DFT results

Within r²SCAN+rVV10, scheelite-type strontium chromate is found to have a volume per atom of 13.6 A^3/atom. Experimentally, SrCrO4 (P21/c) has a volume of 14.26 Å³/atom (diffraction).

Within DFT-LDA, a (10-10)-oriented surface of hexagonal CaGeZn (P-62m) (11.9 Å thick film) is found to have an E$_{vac}$ − E$_{F}$ of 2.74 eV.

$\mathrm{Zr_{Tm}}$ in rhombohedral NaS$_{2}$Tm (R-3m) (doped with 25% zirconium) was studied in SCAN+rVV10, where its density of states N(E) averaged over approximately E$_{F}$ ± 0.4 eV equals 0.328 states/eV per atom, its degree of spin polarisation around E$_{F}$ equals -88.59 %, its net spin magnetization integrated over the cell equals 5 Bohr magnetons and its largest atomic spin magnetic moment equals 1.669 Bohr magnetons.

Within HSE06 hybrid DFT, monoclinic Al$_{3}$In$_{4}$Sb$_{7}$ (Cm) is found to have a computed widest gap in the density of states around E$_{F}$ of 0.875 eV and a computed gap between the highest occupied and lowest unoccupied levels of 0.875 eV.

Within r2SCAN meta-GGA, a (110)-oriented surface of tetragonal HfN$_{5}$Ti$_{2}$V$_{2}$ (I4/mmm) (4.2 Å thick film) is found to have a surface formation energy of 1.34 J/m^2.

Within RPA@r²SCAN, triclinic As$_{2}$CaP$_{4}$Sr (P1) is found to have a formation energy referenced to the P-1 phases of CaAsP$_{2}$ and SrAsP$_{2}$ of 4.875 meV/atom.

Within DFT (PBEsol), a neutral Sc-on-Pd antisite (next to 8 Pd and 4 Sc) in LaScPd6 (P4/mmm) (32-atom cell) is found to have a density of states N(E) averaged over approximately E$_{F}$ ± 0.4 eV of 0.231 states/eV per atom.

Within r²SCAN+SOC, $\mathrm{La_{Sr}}$ in rhombohedral IrSrZn$_{2}$ (R3m) (substitution level 1/8) (remark: doubtful) is found to have a density of states N(E) averaged over approximately E$_{F}$ ± 0.4 eV of 0.468 states/eV per atom.

Within PET-OMat-S (machine-learned potential), a (001)-oriented surface of cubic Bi$_{5}$Se$_{8}$ (F-43m) (11.9 Å thick film) is found to have a surface formation energy of 0.12 J/m^2.

Ti4Mn4Co4SnGe3 (P-43m) was studied in HSEsol, where its computed energy gap equals 1.10 eV.

tetragonal GeHfS (P4/nmm) was studied in PET-OMAD-S (machine-learned potential), where its volume per atom equals 16.9 A^3/atom. As measured, GeHfS (P4/nmm) has a volume of 17.25 Å³/atom (diffraction).

monoclinic Au$_{3}$Ga$_{2}$Pd$_{3}$Sr$_{2}$ (C2/m) was studied in r2SCAN meta-GGA, where its optical reflectance for 589 nm light equals 63.44 % and its optical extinction coefficient at a wavelength of 193 nm equals 1.237.

Within PET-OMat-S (machine-learned potential), a (010)-oriented surface of orthorhombic Bi$_{2}$Cs$_{2}$Pd (Cmcm) (15.1 Å thick film) is found to have a surface formation energy of 0.09 J/m^2.

Within HISS, a (11-20)-oriented surface of rhombohedral CuGePS (R3m) (3.7 Å thick film) (remark: doubtful: it includes the strain energy of another functional's geometry) is found to have a surface formation energy of 0.52 J/m^2.

Within r2SCAN meta-GGA, neutral $\mathrm{Mn_{Ir}}$ in orthorhombic IrMnNiV (Pmmm) (32-atom cell, μ$_{i}$ = μ$_{i}$(pure element)) (remark: doubtful) is found to have an E$_{f}$ of 0.94 eV.

La2FeSnO6 (R-3) was studied in r²SCAN+rVV10 (remark: not the ground state), where its largest atomic spin magnetic moment equals 3.549 Bohr magnetons.